formula  symmetry  case  functional  remark  result  measured
BiBr₆CsPb  P312, no. 149  -  DFT-r2SCAN  -  average electronic part of the relative permittivity 3.296; polarization-averaged long-wavelength refractive index 1.816; ne − no -0.199  -
15R-CSi  -  under an applied pressure of 20 GPa  r2SCAN+D3(BJ)-ATM  -  average electronic part of the relative permittivity 6.446; polarization-averaged long-wavelength refractive index 2.539; ne − no 0.045  CSi (15-layer polytype, R3m): size of the birefringence = 0.0474 (doped, at 584 nm, interference fringes in a prism); CSi (15R, R3m) at ambient pressure: electronic permittivity = 6.52 (in the basal plane, 300 K), refractive index = 2.69 (at 589.5 nm, along c, 300 K)
Ca4SrO5  I4/m  -  SOGGA  -  average electronic part of the relative permittivity 3.896; polarization-averaged long-wavelength refractive index 1.974; ne − no -0.001  -
Br₆CdSi  R-3, no. 148  -  SG4  doubtful  average electronic part of the relative permittivity 5.446; polarization-averaged long-wavelength refractive index 2.334  -
GaLaSe₂  Pmc2₁, no. 26  -  DFT-PBEsol  doubtful  average electronic part of the relative permittivity 13.60; polarization-averaged long-wavelength refractive index 3.688  -
KSe₄TeTl  Cm, no. 8  under biaxial strain of +0.8% in the (001) plane  DFT-r2SCAN  doubtful  average electronic part of the relative permittivity 9.460; polarization-averaged long-wavelength refractive index 3.076  -
ordered RbIBr₀.₅Cl₀.₅  Cm, no. 8  SL with (m, n) = (1, 1)  r2SCAN+D3(BJ)  -  average electronic part of the relative permittivity 3.149; polarization-averaged long-wavelength refractive index 1.774  -
AgSSeY  P3m1, no. 156  SL with (m, n) = (1, 1)  DFT-r2SCAN  -  average electronic part of the relative permittivity 6.658; polarization-averaged long-wavelength refractive index 2.580; ne − no -0.007  -
Al3PAsSb  Cm  -  DFT-PBEsol  doubtful  average electronic part of the relative permittivity 10.10; polarization-averaged long-wavelength refractive index 3.178  -
Ag₃C₆CsK₂  C2/m, no. 12  -  DFT-r2SCAN  -  average electronic part of the relative permittivity 3.196; polarization-averaged long-wavelength refractive index 1.788  -
HI₂K  I4/mcm, no. 140  (001)-plane biaxial strain: +3%, cell clamped out of plane  r2SCAN+D3(BJ)-ATM  -  average electronic part of the relative permittivity 3.184; polarization-averaged long-wavelength refractive index 1.784; ne − no -0.247  -
ClSbSr₂  R-3m, no. 166  using the Sr₂AsCl cell parameters  DFT-PBEsol  doubtful  average electronic part of the relative permittivity 9.184; polarization-averaged long-wavelength refractive index 3.030  -
Cl₂HK  I4/mcm, no. 140  -  DFT-r2SCAN  -  average electronic part of the relative permittivity 2.458; polarization-averaged long-wavelength refractive index 1.568; ne − no -0.128  -
AlAsBa₂O₆  Fm-3m, no. 225  -  DFT-r2SCAN  doubtful  average electronic part of the relative permittivity 4.506; polarization-averaged long-wavelength refractive index 2.123  -
BiCsF₆K₂  R3, no. 146  under an applied pressure of 6 GPa  r2SCAN+D3(BJ)  -  average electronic part of the relative permittivity 2.401; polarization-averaged long-wavelength refractive index 1.549; ne − no -0.021  -
Ca4Sc6O13  I-43m  -  DFT-r2SCAN  -  average electronic part of the relative permittivity 3.002; polarization-averaged long-wavelength refractive index 1.733; ne − no 0.000  -